Compound & Symmetry & Case & Method & Remark & Volume per atom [A^3/atom] & observed \\
\hline
ZrHf$_{5}$N$_{6}$ & #10 & -0.5% uniaxial strain parallel to [010] & PBEsol & - & 11.4 & - \\
CoLi$_{2}$Se$_{2}$ & #115 & - & MACE-MPA-0 (machine-learned potential) & not the ground state & 20.2 & - \\
NiCoMo$_{2}$Si$_{2}$ & #166 & - & MACE-MPA-0 (machine-learned potential) & doubtful: it relaxed to a cell whose proportions differ from the given one's by over 8% & 14.3 & - \\
fluorite-type CoSi2 & Fm-3m & - & PBE & - & 12.8 & volume 12.87 Å³/atom (diffraction) \\
GaCuSSe & #156 & +1.5% uniaxial strain parallel to [0001] & PBEsol & - & 20.4 & - \\
Mo6PtAl & P-4m2 & - & EAM (force field) & - & 16.2 & - \\
As$_{3}$Al$_{2}$N$_{2}$P$_{3}$ & #160 & P = 2.5 GPa & PBEsol & - & 17.8 & - \\
Pd$_{3}$IrTi$_{4}$ & #123 & - & PBEsol & - & 15.1 & - \\
ordered Cd$_{0.5}$Zn$_{0.5}$Se & #160 & - & Stillinger-Weber (force field) & - & 25.1 & - \\
W4N3 & I4/mmm & - & PBEsol & - & 11.0 & - \\
HfTaSnO6 & Imm2 & - & SevenNet-0 (machine-learned potential) & - & 11.4 & - \\
ordered GaP$_{0.4}$As$_{0.6}$ & #119 & -2.4% isotropic strain within the (001) plane & MACE-MPA-0 (machine-learned potential) & - & 22.0 & - \\
lithium hydride (LiH) & #225 & - & PBE & - & 8.0 & volume 8.16 Å³/atom (diffraction) \\
Sb4SeTe5 & Cm & - & r2SCAN+rVV10 & - & 32.6 & - \\
TiGeSi & #22 & -0.5% isotropic strain within the (001) plane & MACE-MPA-0 (machine-learned potential) & - & 14.9 & - \\
Co2Pd & I4/mmm & - & PBEsol & - & 11.9 & - \\
Ti3VAl2C2 & P3m1 & +1% biaxial strain in the (0001) plane & r²SCAN & - & 13.5 & - \\
AlZnCo & #216 & - & rSCAN & - & 14.5 & - \\
GeSi$_{11}$ & #156 & - & PBE & - & 20.7 & - \\
Zr5CuPb3 & P63/mcm & at 0.5 GPa & MACE-MPA-0 (machine-learned potential) & - & 22.2 & - \\
barium iron tantalate (Ba$_{2}$FeTaO$_{6}$) & #123 & +1.5% isotropic strain within the (001) plane & PET-OMat-S (machine-learned potential) & not the ground state & 14.1 & - \\
AlInGa2O6 & P-3m1 & -1.5% biaxial strain in the (10-10) plane & MACE-MPA-0 (machine-learned potential) & - & 10.9 & - \\
ordered Sn$_{0.625}$Si$_{0.375}$ & #156 & +1.5% isotropic strain within the (0001) plane & PBEsol & - & 29.2 & - \\
Nb2CAs MAX phase & P63/mmc & +1.5% biaxial strain in the (0001) plane & MACE-MPA-0 (machine-learned potential) & - & 14.8 & - \\